Q: What does DFT-PBE give for a two-dimensional (2D) nanosheet of MoTe₂ (-1.5% biaxial strain in its plane)?
A: The DOS within ~0.2 eV of EF is 0.265 states/eV per atom, the E_strain is 5.834 meV per atom and the average in-plane stress (tensile positive) is -1.773 N/m.

Task: estimate the DFT-HSE06 result for HfMoTi₂O₈ in #89.
Answer: max. atomic spin moment ms 1.714 μB

Task: estimate the DFT-PBE result for Pb₂AlNbO₆ in #123 (-1% biaxial strain in the (001) plane).
Answer: V/N 12.4 Å^3/atom

Task: estimate the DFT-PBEsol result for SrCaF₄ in #166 (+3% biaxial strain in the (0001) plane).
Answer: E_strain 9.473 meV per atom and direction-averaged in-plane stress σip (positive for tension) 3.377 GPa

Q: What does DFT-r2SCAN give for selenospinel CuRh₂Se₄ (+1.6% biaxial strain in the (001) plane, other dimensions held)?
A: The DOS within ~0.4 eV of EF is 0.468 states/eV per atom, the E_strain is 6.506 meV per atom and the direction-averaged in-plane stress σip (positive for tension) is 3.282 GPa.

Q: What does DFT-r2SCAN give for a two-dimensional (2D) nanosheet of Ga₂SeS?
A: The calculated VBM–CBM gap is 2.65 eV.

Task: estimate the PET-OMAD-S (machine-learned potential) result for Ti₄CoAlN₂ in #187 (+3% uniaxial strain along [0001]).
Answer: V/N 12.2 Å^3/atom

Q: What does revTPSS give for VTa₅C₆ in #164?
A: The DOS within ~0.4 eV of EF is 0.355 states/eV per atom.

Q: What does DFT-PBEsol give for MgCuAl₂ in #63 (+1.5% shear strain between [100] and [010])?
A: The DOS within ~0.2 eV of EF is 0.275 states/eV per atom.

Q: What does DFT-PBEsol give for MnFe₂Sn in #123 (on the lattice of MnFe2Al)?
A: The DOS within ~0.4 eV of EF is 0.967 states/eV per atom, the spin polarization P close to the Fermi level is 25.33 % and the max. atomic spin moment ms is 2.552 μB.

Q: What does DFT-r2SCAN give for PtPdSi₂ in #6?
A: The crystallographic density Dx is 9.927 g/cm^3, the mean nearest-neighbor separation is 2.426 angstrom, the lattice parameter a is 8.212 angstrom, the cell parameter along the b axis is 3.549 angstrom, the cell length c is 8.235 angstrom and the conventional unit-cell parameter β is 94.33 °.

Task: estimate the DFT (LDA) result for CsNaSnF₆ in #156.
Answer: V/N 16.0 Å^3/atom
When CsNaSnF6 (Pbcn) is measured, the volume is 17.40 Å³/atom (diffraction).

Q: What does DFT-PBE give for omega-phase Ti?
A: The V/N is 17.1 Å^3/atom.
When Ti (P63/mmc) is measured, the volume is 17.64 Å³/atom (diffraction).

Task: estimate the GW (G₀W₀@PBE) result for ZrSn₂S₆ in #12.
Answer: calculated direct band gap 1.870 eV

Task: estimate the DFT-r2SCAN result for Fe2CoPd in P4/mmm (+1.6% uniaxial strain along [100]).
Answer: calculated VBM–CBM gap 0.00 eV

Q: What does HSE06@PBE give for PtSnS in P213?
A: The calculated VBM–CBM gap is 1.11 eV.